Calculated properties

When cesium rubidium scandium bromide (Cs2RbScBr6) (space group #59) is calculated with r2SCAN+rVV10, the formation energy is -2.03 eV per atom. We ran r2SCAN+rVV10 on PdSBrCl (space group #2) and found that its formation energy is -0.42 eV per atom. When calcium lanthanum selenide (CaLa2Se4) (space group #122) is calculated with r2SCAN+rVV10, the formation energy is -2.35 eV per atom. When Mg14NbBi intermetallic (space group #187) is calculated with r²SCAN, the formation energy is 0.04 eV per atom. When iron chromium oxide (Fe2CrO5) (space group #63) is calculated with r2SCAN+U, the formation energy is -1.76 eV per atom. When B2O3 (space group C2/m) is calculated with r2SCAN+rVV10, the formation energy is -2.46 eV per atom. When B2O3 (phase not stated) is measured, the formation enthalpy is -1272.8 kJ/mol (298 K, crystalline). When HfZr3Fe4 intermetallic (space group #123) is calculated with r²SCAN, the formation energy is -0.05 eV per atom. When sodium barium protactinium selenide (Na3Ba2PaSe6) (space group #12) is calculated with r2SCAN+rVV10, the formation energy is -1.79 eV per atom. When C12H18Br6 (space group #2) is calculated with r2SCAN+rVV10, the formation energy is -0.12 eV per atom. We ran r²SCAN on ScNiIrSi2 (space group I-4m2) and found that its formation energy is -0.91 eV per atom. When SrPt3Cu2 intermetallic (space group #191) is calculated with r²SCAN, the formation energy is -0.59 eV per atom. When SrLaMg2 (space group P4/mmm) is calculated with r²SCAN, the formation energy is -0.07 eV per atom. We ran r²SCAN on Li6MgO4 (space group P42/nmc) and found that its formation energy is -2.14 eV per atom. When Nd2Cu(SO4)2(TeO3)2 (space group #2) is calculated with r2SCAN+U, the formation energy is -2.07 eV per atom. We ran r²SCAN on Y7GeS5 (space group #63) and found that its formation energy is -1.93 eV per atom. We ran r²SCAN on KAu(N3)4 (space group C2/c) and found that its formation energy is 0.50 eV per atom. We ran r²SCAN on TaNi4P2 (space group P42/mnm) and found that its formation energy is -0.60 eV per atom. When Nb2Fe2BiSb (space group Pm) is calculated with r²SCAN, the formation energy is -0.04 eV per atom. When C14H22N2Sn (space group #63) is calculated with r2SCAN+rVV10, the formation energy is -0.09 eV per atom. We ran r²SCAN on CePdZn (space group Pnma) and found that its formation energy is -0.68 eV per atom. When Ba5Sr (space group Cmmm) is calculated with r²SCAN, the formation energy is -0.02 eV per atom. We ran r2SCAN+U on Ba2CuMgCr2F14 (space group #15) and found that its formation energy is -3.37 eV per atom. We ran r²SCAN on hexagonal Laves phase YOs2 and found that its formation energy is -0.33 eV per atom. In experiments on it, the formation enthalpy is -74.4 kJ/mol, or -0.257 eV/atom (powder, direct synthesis calorimetry at 1473 K). When Sc6RhBi2 intermetallic (space group #189) is calculated with r²SCAN, the formation energy is -0.68 eV per atom.